With r2SCAN+rVV10, we obtain for Ba4 P2 Pd1 (space group I-42d, tetragonal) a formation energy from the elements of -1.1 eV/atom. Calculations on ScHfZnGa3Al10 (space group P4mm) with DFT-PBEsol yield a formation energy from the elements of -0.2 eV/atom. Calculations on rock salt zirconium(III) nitride (space group Fm-3m, cubic) with r2SCAN+rVV10 yield a formation energy from the elements of -2.0 eV/atom. In the lab, ZrN (Fm-3m) shows a formation enthalpy of -365.5 kJ/mol (B1). Calculations on NaTaVCo2Sb3 (space group P3m1) with DFT-r2SCAN yield a formation energy from the elements of -0.3 eV/atom. With DFT-r2SCAN, we obtain for Heusler Fe2TiAl a formation energy from the elements of -0.3 eV/atom. With r2SCAN+rVV10, we obtain for Cu1 Na2 Sb1 Te4 (space group I-42m, tetragonal) a formation energy from the elements of -0.3 eV/atom. With DFT-r2SCAN, we obtain for Th3P4-type La3Se4 a formation energy from the elements of -2.3 eV/atom. Experiment gives it a formation enthalpy of -1340 kJ/mol (298 K). Calculations on Sc4Ir7Ge6 (space group Im-3m) with DFT-r2SCAN yield a formation energy from the elements of -0.9 eV/atom. With r2SCAN+rVV10, we obtain for Cd5 I4 P2 (space group Cm, monoclinic) a formation energy from the elements of -0.4 eV/atom. Calculations on S4 Si1 Y5 (space group I4/m, tetragonal) with DFT-r2SCAN yield a formation energy from the elements of -2.0 eV/atom. Calculations on perovskite SrBiO3 with DFT-HSE06 yield a formation energy from the elements of -1.8 eV/atom. With r2SCAN+rVV10, we obtain for In2 Se2 Sn1 Te2 (space group P-3m1, trigonal) a formation energy from the elements of -0.4 eV/atom. Calculations on LiCu2Bi8Sb (space group P3m1) with r2SCAN+rVV10 yield a formation energy from the elements of 0.0 eV/atom. Calculations on Ca3 Ge1 Se4 (space group R-3m, rhombohedral) with r2SCAN+rVV10 yield a formation energy from the elements of -1.8 eV/atom. With DFT-HSE06, we obtain for mercury(I) molybdate (Hg2MoO4) (space group Pc, monoclinic) a formation energy from the elements of -1.2 eV/atom. With DFT-HSE06, we obtain for PZT 25/75 (Pb4ZrTi3O12) (space group I4mm, tetragonal) a formation energy from the elements of -2.4 eV/atom. With DFT-r2SCAN, we obtain for Be2 Ni1 Ru1 (space group Fm-3m, cubic) a formation energy from the elements of -0.3 eV/atom. Calculations on O4 Sc1 Y1 (space group Cm, monoclinic) with r2SCAN+rVV10 yield a formation energy from the elements of -3.2 eV/atom. With HSE06+D3, we obtain for platinous iodide (PtI2) (space group R-3, rhombohedral) a formation energy from the elements of -0.2 eV/atom. Experimentally, PtI2 (phase not stated) has a formation enthalpy of -17 kJ/mol (298.15 K). Calculations on As2 Ba2 Ge1 P2 (space group I2_12_12_1, orthorhombic) with DFT-r2SCAN yield a formation energy from the elements of -0.9 eV/atom. With DFT-HSE06, we obtain for Al4 O9 Rh2 (space group P6_322, hexagonal) a formation energy from the elements of -2.4 eV/atom. With rev-vdW-DF2, we obtain for Sn2Ge2SeS3 (space group Pm) a formation energy from the elements of -0.4 eV/atom. Calculations on Mg2 Si2 Sr1 (space group I4/mmm, tetragonal) with r2SCANh yield a formation energy from the elements of -0.4 eV/atom. Calculations on Hf2 N4 Sr1 Y1 (space group Imma, orthorhombic) with DFT-r2SCAN yield a formation energy from the elements of -1.8 eV/atom.